Computed values

- IrCsS2 [R-3m, #166]: r2SCAN (remark: without LO-TO splitting) highest zone-center phonon frequency 341 cm⁻¹
- Sr2FeH6 [Fm-3m]: PBEsol (remark: without LO-TO splitting) highest zone-center phonon frequency 1674 cm⁻¹
- PbTe2 [Pa-3, #205]: PBEsol (remark: without LO-TO splitting) highest zone-center phonon frequency 174 cm⁻¹
- WTaSi2C4 [P3m1, #156]: MACE-MPA-0 (machine-learned potential) (remark: without LO-TO splitting) highest zone-center phonon frequency 720 cm⁻¹
- AlSBr [Pmn21]: BEEF-vdW (remark: without LO-TO splitting) highest zone-center phonon frequency 465 cm⁻¹
- NiCo4 [Immm, #71], under biaxial strain of +2.4% in the (100) plane: PBEsol (remark: without LO-TO splitting) highest zone-center phonon frequency 239 cm⁻¹
- MgCaBa [I4mm, #107]: PET-OMAD-S (machine-learned potential) (remark: without LO-TO splitting) highest zone-center phonon frequency 173 cm⁻¹
- PtSSe [R-3m, #166], +3.6% shear deformation between [1-100] and [0001]: r2SCAN+D3(BJ) (remark: without LO-TO splitting) highest zone-center phonon frequency 336 cm⁻¹
- HgAg2GeSSe3 [Cm, #8], under biaxial strain of -0.5% in the (001) plane: PET-OMAD-S (machine-learned potential) (remark: without LO-TO splitting) highest zone-center phonon frequency 339 cm⁻¹
- Sc2CH2 [P-3m1, #164], under biaxial strain of +1% in the (0001) plane: AM05 (remark: without LO-TO splitting) highest zone-center phonon frequency 1133 cm⁻¹
- C49 HfGe2, uniaxial strain ∥ [001]: -1%: r2SCAN (remark: without LO-TO splitting) highest zone-center phonon frequency 243 cm⁻¹
- rock-salt InAs: optB88-vdW (remark: without LO-TO splitting) highest zone-center phonon frequency 107 cm⁻¹ [observed: InAs (zincblende, F-43m): highest zone-centre phonon 217.4 cm⁻¹ (300 K, polarized micro-Raman)]